Benchmark for UO2(O2)·4H2O (C2/c)

Volume
- calculated, r²SCAN+rVV10: 9.36 Å³/atom
- calculated, r²SCAN: 9.78 Å³/atom
- measured: 9.79 Å³/atom (diffraction)

Formation energy
- calculated, r²SCAN+rVV10: -1.505 eV/atom
- calculated, r²SCAN: -1.483 eV/atom
- measured: -2384.7 kJ/mol for UO4(H2O)4, or -1.4539 eV/atom (formation enthalpy, 298.15 K, precipitation calorimetry)

Density
- calculated, r²SCAN+rVV10: 3.9 g/cm³
- calculated, r²SCAN: 3.74 g/cm³
- measured: 3.64 g/cm³ (studtite, calculated from lattice constants, X-ray cell)
- measured: 3.58 g/cm³ (studtite)